Simulation summary

## Bi$_{2}$Ca$_{2}$SrBaO (space group I4mm)
vdW-DF3-opt2 results
volume: 29.6 Å³ per atom

## WMoSc$_{2}$Mg$_{2}$O$_{8}$ (space group C2/m), under uniaxial strain of +0.75% in the [010] direction
r²SCAN results
remark: not the ground state
volume: 11.7 Å³ per atom

## VLi$_{3}$Te$_{4}$ (space group P$\bar{4}$3m)
rev-vdW-DF2 results
volume: 33.2 Å³ per atom

## CdBa$_{2}$As$_{2}$ (space group Cmc2$_{1}$)
LDA results
volume: 30.7 Å³ per atom
observed: volume = 32.18 Å³/atom (150 K, diffraction)

## Ge$_{5}$SSe$_{3}$Te (space group R3m)
PET-OMAD-S (machine-learned potential) results
volume: 22.3 Å³ per atom

## CrP2 (space group P63/mmc)
GGA-PBEsol results
volume: 14.0 Å³ per atom

## carborundum (SiC) (space group P4$_{2}$/mnm), (001) plane strained biaxially by -1.6%
WC results
volume: 10.5 Å³ per atom
observed: unstrained SiC (24-layer polytype, R3m): volume = 10.37 Å³/atom (diffraction)

## VZnAgO$_{4}$ (space group I$\bar{4}$)
PBEsol+U results
volume: 15.0 Å³ per atom